Calculated properties

Al5K2Sb3O16 (P1, no. 1) / DFT (r2SCAN) / calculated least direct gap 3.50 eV
Sn2ZnF6 (R3, no. 146) / HSE06+D3 / calculated least direct gap 4.93 eV / density 4.58 g/cm³ / energy above competing phases 82 meV/atom
Bi2BrCl5 (P2_1/m, no. 11) / DFT (PBE) / calculated least direct gap 3.79 eV
ZnSc2S4 (Fd-3m) / B3LYP / calculated least direct gap 2.01 eV / density 3.13 g/cm³ [expt.: band gap = 2.07 eV (powder, diffuse reflectance)]
ScTlCs2F6 (P2_1/c, no. 14) / hybrid DFT (HSE06) / calculated least direct gap 6.65 eV
Si2H4O(OH)Cl (P1) / r2SCAN+D4 / calculated least direct gap 6.64 eV
Be2KH5 (C2, no. 5) / hybrid DFT (HSE06) / calculated least direct gap 6.68 eV / density 1.15 g/cm³ / energy above competing phases -5 meV/atom
CdMgS2 (P2_13, no. 198) / hybrid DFT (HSE06) / calculated least direct gap 2.39 eV
Ir2BaSe4 (P2/m, no. 10) / hybrid DFT (HSE06) / calculated least direct gap 1.83 eV
TiFeRb2O4 (C222_1, no. 20) / r2SCAN+U / calculated least direct gap 2.06 eV
AlNaTe2 (Pna2_1, no. 33) / hybrid DFT (HSE06) / calculated least direct gap 3.21 eV / calculated band gap with spin-orbit coupling 2.93 eV / density 3.65 g/cm³ / energy above competing phases 9 meV/atom
BiTlP2S6 (P2_1, no. 4) / hybrid DFT (HSE06) / calculated least direct gap 2.72 eV [expt.: optical gap = 1.81 eV (at 298 K, by diffuse reflectance)]
Si2N3H3F2 (Fdd2, no. 43) / hybrid DFT (HSE06) / calculated least direct gap 6.39 eV
MoP2O8 (C2) / r2SCANh / calculated least direct gap 4.46 eV / density 3.44 g/cm³
Li3V2O5 (P1) / r2SCAN+U / calculated least direct gap 0.68 eV
AgLi5S3 (Imm2, no. 44) / hybrid DFT (HSE06) / calculated least direct gap 3.67 eV